Crystal	Symmetry	Case	Functional	Remark	Cell volume per atom [Å³/atom]	measured
La2NiCuAs2	P-6m2	-	DFT (r2SCAN)	-	21.1	-
T-YTaO4	I41/a	-	DFT (PBEsol)	-	12.1	YTaO4 (P2/c): volume = 12.21 Å³/atom (diffraction)
intermetallic Au2InSn	P-3m1, No. 164	SL with (m, n) = (2, 2)	DFT (r2SCAN)	-	22.5	-
ordered Hg0.5Cd0.5S0.5Te0.5	R3m, No. 160	-	DFT (r2SCAN)	-	30.4	-
ordered W0.5Mo0.5PBr	P3m1, No. 156	-	r2SCAN+rVV10	-	19.2	-
VWO4	Pmn21	2 + 2 superlattice	DFT (PBEsol)	doubtful	11.2	-
PdPtB (palladium platinum boride)	P2/m, No. 10	SL with (m, n) = (2, 2)	DFT (PBEsol)	-	12.7	-
K2InGaS4	C2	1 + 1 superlattice	DFT (PBEsol)	-	32.2	-
AsMgP	I212121, No. 24	SL with (m, n) = (1, 1)	DFT (PBEsol)	-	22.3	-
rock-salt lead(II) selenide	Fm-3m, No. 225	-	SevenNet-0 (machine-learned potential)	-	30.1	volume = 28.71 Å³/atom (diffraction)
TiB (titanium monoboride)	Pnma, No. 62	-	DFT (PBEsol)	-	10.4	volume = 10.67 Å³/atom (diffraction)
ordered Mg0.5Zn0.5SnSb2	P2221, No. 17	SL with (m, n) = (2, 2)	SevenNet-0 (machine-learned potential)	-	34.2	-